formula; symmetry; experiment; functional; volume [Å³/atom]
Sr2PtSi3; P6/mmm; -; r2SCAN; 23.0
Mn2CoSn; Imm2; -; r2SCAN; 15.1
In3AlSb4; I-42m; -; r2SCAN+rVV10; 33.1
CaMgSn2As4; I-4; -; r2SCAN+rVV10; 29.4
Cu2InBSe4; I-42m; -; r2SCAN; 20.4
CuCo4InS8; F-43m; -; r2SCAN; 16.2
Mg3In; P6_3/mmc; -; r2SCAN; 22.1
Ba2PtAl; R3m; -; PBEsol; 36.5
Tl2MgCl4; I4/mmm; -; r2SCAN; 27.9
Fe2CuGe2; Pnma; Fe2CuGe2 (Pmma): volume = 13.39 Å³/atom (diffraction); r2SCAN; 13.7
Pd5In2; Ibam; -; r2SCAN; 16.8
Mg2Ga5; I4/mmm; -; r2SCAN; 18.5